DFT results

FeCuSe₂ (No. 111) by OFR2 => Fe spin magnetic moment m_s 2.77 μ_B
α-Fe₂SiO₄ by HSE06 => Fe spin magnetic moment m_s 3.49 μ_B; vs experiment: ordered moment = 4.4 μB (single crystal, for Fe, single-crystal neutron diffraction)
marcasite FeTe₂ by PBE => Fe spin magnetic moment m_s 0.00 μ_B
FeOCl (No. 59), structure optimized with r2SCAN+rVV10+U by r2SCAN with its own U and V => Fe spin magnetic moment m_s 3.95 μ_B
almandine (Al₂Fe₃Si₃O₁₂) by r2SCAN => Fe spin magnetic moment m_s 3.53 μ_B
spinel Cr₂FeS₄ by RPBE => Fe spin magnetic moment m_s 3.08 μ_B, Cr spin magnetic moment m_s 2.65 μ_B; vs experiment: ordered moment = 3.69 μB (for Fe, at 4 K, by neutron diffraction, on a powder), ordered moment = 2.9 μB (for Cr, at 4.2 K, by neutron diffraction, on a powder)
Fe3Al2Si4 (Cmcm) by r2SCAN => Fe spin magnetic moment m_s 0.00 μ_B
orthorhombic FeLaO₃ by r2SCAN+rVV10 => Fe spin magnetic moment m_s 3.79 μ_B; vs experiment: ordered moment = 4.65 μB (for Fe, 43 K, neutron powder diffraction)